Calculated properties

## ZrSiS (space group P4/nmm)
B3LYP results
atomic volume: 17.6 Å^3/atom
measured: volume 16.95 Å³/atom (diffraction)

## tetragonal NaAlGe (space group P4/nmm)
vdW-DF-cx results
atomic volume: 21.3 Å^3/atom
measured: volume 21.46 Å³/atom (diffraction)

## rutile (TiO$_{2}$)
HSE06 results
calculated bandgap energy: 3.43 eV
measured: band gap 3.0 eV (rutile, bulk)

## half-Heusler ZrCoSb (space group F$\bar{4}$3m)
LAK results
compressional wave velocity v$_{p}$: 5.59 km/s
speed of sound (shear): 3.26 km/s
T$_{Debye}$: 398 K
measured: longitudinal speed of sound 5.54 km/s (give or take 0.39, at room temperature, by ultrasonic pulse-echo, on a polycrystal), transverse speed of sound 3.192 km/s, Debye temperature 392 K (polycrystal, from elastic constants, from speeds of sound)